According to r²SCAN, Re3HfS4Te4 (R3m) has a ρ of 8.224 g/cm3, an average distance from each atom to its closest neighbor of 2.502 Å, a length of lattice vector a of 7.045 Å and an average Hf-site bond length (3 nearest neighbors) of 2.408 Å.
At the LDA level, As2NbTe3 (P-3m1) shows an electronic density of states near the Fermi level (within about 0.4 eV) of 0.514 states/eV per atom.
According to PBEsol, Zn2CaO3 (Pmmn) has a mean atomic volume of 11.4 Å^3/atom.
At the r²SCAN level, Ba4Zr3Te10 (I4/mmm) shows an electronic density of states near the Fermi level (within about 0.4 eV) of 0.189 states/eV per atom.
According to PBEsol, MgPb3S4 (P4/mmm) (+3% equibiaxial strain in (001)) (remark: doubtful: the gap is so narrow that the bands may be inverted) has a hole effective mass (harmonic mean over directions) of 0.112 m_e.
According to RPA@r2SCAN, SnTeS4 (P2/m) has a formation energy per atom of -0.26 eV per atom.
At the HSE06 level, Na2ScTiO4 (P2/m) (+1.6% biaxial strain in the (001) plane) shows a magnetic moment of 0.12 Bohr magnetons per atom.
According to PBEsol, Al2Ba2O5 (P4/mmm) (at 10 GPa) has a CBM effective mass of 0.61 m_e.
According to LDA, NaBiTi2O6 (R3) (+2.4% biaxial strain in the (0001) plane, other dimensions held) has a hole effective mass (harmonic mean over directions) of 6.154 m_e.
According to r²SCAN, Ni7Mn (Im-3m) (lattice fixed to that of MnFe7) has a magnetic moment of 1.04 Bohr magnetons per atom.
According to TM, NiCoFe5 (R3m) has a magnetic moment of 1.10 Bohr magnetons per atom.
At the PBEsol level, ScWFe (Imma) shows an electronic density of states near the Fermi level (within about 0.2 eV) of 0.819 states/eV per atom, a spin polarization ratio near the Fermi energy of -10.03 % and a maximum local spin moment of 0.740 μB.
According to PBEsol, Ni6FeW (P4/mmm) (at 7.5 GPa) has a magnetic moment of 0.57 Bohr magnetons per atom.
At the PBEsol level, Pb2CaO5 (C2/c) shows a CBM effective mass of 0.21 m_e.
At the HSE06 level, Al4Cu5 (I4/mmm) (-3% [100] uniaxial strain) shows an electronic density of states near the Fermi level (within about 0.2 eV) of 0.233 states/eV per atom.
At the PBEsol level, ZrLa2MgO6 (R-3) (remark: without LO-TO splitting) shows an ω_max(Γ) of 696 cm^-1.
According to HSE06+BSE, silver aluminum oxide (AgAlO2) (P6_3/mmc) (+4.5% [0001]/[11-20] shear strain) has a RI at 589 nm (incl. excitons) of 2.470.
Experiment gives unstrained BaGe7P12 (R-3) a band gap of 1.6 eV (powder, diffuse reflectance). According to PBEsol, BaGe7P12 (R-3) (+2% biaxial strain in the (0001) plane, other dimensions held) has a calculated VBM–CBM gap of 0.96 eV.
When Se (P21/c) at ambient pressure is measured, the volume is 28.47 Å³/atom (173 K, diffraction). According to PET-MAD-S 1.6+D3(BJ) (machine-learned potential), selenium (Se) (R-3m) (at 8 GPa) has a mean atomic volume of 21.2 Å^3/atom.
According to PBEsol, GaCaP2O8 (C2/m) has a mean atomic volume of 12.0 Å^3/atom.
At the HSE06 level, AlCuNi2 (P4/mmm) shows a mean atomic volume of 11.3 Å^3/atom.
At the LDA level, W2SSe2Te (P3m1) ((0001) plane strained biaxially by +1.6%, remaining dimensions unchanged) shows a calculated lowest direct bandgap of 0.698 eV.
At the rev-vdW-DF2 level, MoSeTe (Cm) (-1% equibiaxial strain in (100)) (remark: doubtful) shows a hole effective mass (harmonic mean over directions) of 1.854 m_e.
At the r²SCAN level, AlGa4In2P7 (R3m) (at 3 GPa) shows a mean atomic volume of 21.0 Å^3/atom.